Within PBEsol, zinc-blende InP [F-43m] is found to have a V/N of 25.4 A^3/atom. Experimentally, it has a volume of 25.41 Å³/atom (diffraction).
zinc-blende BeS (at 3 GPa) was studied in PBEsol, where its V/N equals 13.9 A^3/atom.
Ga₂AgTi [I4̄m2] was studied in r2SCAN, where its V/N equals 16.3 A^3/atom.
Within r2SCAN, HfSiC₂ [P4̄m2] is found to have a V/N of 13.0 A^3/atom.
Within PET-OMat-S (machine-learned potential), B₂PSb [P4̄m2] (at 2 GPa) is found to have a V/N of 14.6 A^3/atom.
α-quartz SiO2 [P3121] (+2.4% biaxial strain in the (0001) plane) was studied in PBEsol, where its V/N equals 13.5 A^3/atom. In the lab, unstrained SiO2 (P3121) shows a volume of 12.58 Å³/atom (diffraction).
β-MoSi₂ [P6₄22] was studied in r2SCAN, where its V/N equals 13.3 A^3/atom. Experimentally, MoSi2 (I4/mmm) has a volume of 13.42 Å³/atom (diffraction).
Within PBE, Cu2Sb [P4/nmm] is found to have a V/N of 16.6 A^3/atom. In experiments on it, the volume is 16.28 Å³/atom (diffraction).
hcp Hf [P6₃/mmc] (-2% biaxial strain in the (0001) plane) was studied in PET-OMat-S (machine-learned potential), where its V/N equals 21.8 A^3/atom. Experiment gives unstrained Hf (P63/mmc) a volume of 22.35 Å³/atom (diffraction).
fluorite-type Ga₂Pt [Fm3̄m] was studied in PET-OMAD-S (machine-learned potential), where its V/N equals 17.3 A^3/atom. Measurements on Ga2Pt (Fm-3m) find a volume of 17.21 Å³/atom (diffraction).
Within PBEsol, rock-salt YSb [Fm-3m] is found to have a V/N of 28.6 A^3/atom. When it is measured, the volume is 29.28 Å³/atom (diffraction).
HgCdS₂ [P4̄m2] was studied in PBE, where its V/N equals 26.9 A^3/atom.